At the PBE level, monoclinic InGaAl2N4 (space group #6) (+2% equibiaxial strain in (001)) shows an atomic volume of 12.5 Å³/atom. At the GFN1-xTB (tight binding) level, rhombohedral Al5P3As2 (space group #160) shows an atomic volume of 21.5 Å³/atom. At the PBE level, BaSr2Hf3O9 (space group Cmmm) shows an atomic volume of 14.4 Å³/atom. At the PBE+U level, GdNbV4 (space group P-3m1) shows an atomic volume of 16.9 Å³/atom. At the MACE-MPA-0 (machine-learned potential) level, tetragonal Sr2NbSnO6 (space group #123) (at p = 2.5 GPa) shows an atomic volume of 13.6 Å³/atom. At the SevenNet-l3i5 (machine-learned potential) level, ScTaO4 (space group P-1) (+0.5% uniaxial strain along [100]) shows an atomic volume of 11.3 Å³/atom. According to rev-vdW-DF2, germanium (Ge) has an atomic volume of 23.9 Å³/atom. Experiment gives it a volume of 22.64 Å³/atom (298 K, diffraction). At the PBE level, rhombohedral Pd3PtAl3Ge (space group #146) (+1.6% equibiaxial strain in (0001)) shows an atomic volume of 15.3 Å³/atom. According to rigid-ion Morse (force field), α-cristobalite SiO2 (space group P41212) has an atomic volume of 13.3 Å³/atom. When SiO2 (P41212) is measured, the volume is 14.27 Å³/atom (diffraction). According to PET-MAD-S 1.6 (machine-learned potential), orthorhombic PtSn4 (space group #68) has an atomic volume of 24.0 Å³/atom. Measurements on PtSn4 (Ccce) find a volume of 23.39 Å³/atom (diffraction). At the SevenNet-0 (machine-learned potential) level, tetragonal Cd2SeS (space group #115) shows an atomic volume of 28.1 Å³/atom. At the PBE+D3(BJ) level, hexagonal W3HfS8 (space group #187) shows an atomic volume of 18.3 Å³/atom. According to CHGNet 0.3.0 (machine-learned potential), rhombohedral GaAlSb2 (space group #160) has an atomic volume of 29.9 Å³/atom. At the PBE+D3(BJ) level, VNb3S4Se4 (space group P-3m1) (+1% biaxial strain in the (0001) plane) shows an atomic volume of 19.3 Å³/atom. At the PBE level, cubic La6Fe6P17 (space group #217) shows an atomic volume of 18.5 Å³/atom. According to PET-OMAD-S (machine-learned potential), monoclinic Pb6CdZnSe8 (space group #10) (-1.5% equibiaxial strain in (001)) has an atomic volume of 25.8 Å³/atom. According to SevenNet-0 (machine-learned potential), rhombohedral ZnHfO3 (space group #161) has an atomic volume of 11.8 Å³/atom. According to PET-MAD-S 1.6 (machine-learned potential), monoclinic CdZn3S3Se (space group #8) (+0.8% equibiaxial strain in (001)) has an atomic volume of 21.9 Å³/atom. According to PBEsol, L10 CoPt (space group #123) (ferromagnetic (100) sheets with alternating magnetization) has an atomic volume of 12.8 Å³/atom. Experiment gives CoPt (P4/mmm) a volume of 13.34 Å³/atom (diffraction). At the LDA level, VNbO4 (space group Cmmm) shows an atomic volume of 10.5 Å³/atom. At the SevenNet-l3i5 (machine-learned potential) level, rhombohedral In5Sn (space group #155) (+1% equibiaxial strain in (0001)) (remark: doubtful: it relaxed to a cell whose proportions differ from the given one's by over 8%) shows an atomic volume of 27.8 Å³/atom. According to GFN1-xTB (tight binding), orthorhombic Si3GeSn2 (space group #44) (+1.5% equibiaxial strain in (001)) has an atomic volume of 25.8 Å³/atom. At the PET-OMAD-S (machine-learned potential) level, monoclinic Sc5InN6 (space group #12) shows an atomic volume of 11.4 Å³/atom. At the SevenNet-0 (machine-learned potential) level, orthorhombic NaZnHCl2 (space group #47) shows an atomic volume of 17.8 Å³/atom. At the PET-OMat-S (machine-learned potential) level, tetragonal SrC2 (space group I4/mmm) (+1% uniaxial strain along [001]) shows an atomic volume of 19.4 Å³/atom. Experiment gives unstrained SrC2 (I4/mmm) a volume of 19.09 Å³/atom (diffraction). At the PET-OMat-S (machine-learned potential) level, monoclinic Nb3VC2N2 (space group #8) (uniaxial strain ∥ [001]: -1%) shows an atomic volume of 10.8 Å³/atom. At the MACE-MPA-0 (machine-learned potential) level, trigonal SnGeSi4 (space group #156) (uniaxial strain ∥ [1-100]: +0.75%) shows an atomic volume of 23.3 Å³/atom. At the PBE level, Ti2W2AlC3 (space group P3m1) (-2% uniaxial strain along [0001]) shows an atomic volume of 11.9 Å³/atom. At the SevenNet-0 (machine-learned potential) level, monoclinic GaInB2N4 (space group #8) shows an atomic volume of 9.5 Å³/atom. At the PBEsol level, indium(III) phosphide (InP) shows an atomic volume of 25.3 Å³/atom. Measurements on it find a volume of 25.03 Å³/atom (diffraction). According to PBE, hexagonal Sc2GaBi3 (space group #187) (-2.25% equibiaxial strain in (11-20)) has an atomic volume of 28.6 Å³/atom. According to PBEsol, α-caesium lead iodide has an atomic volume of 49.2 Å³/atom. In experiments on CsPbI3 (Pnma), the volume is 44.51 Å³/atom (295 K, diffraction).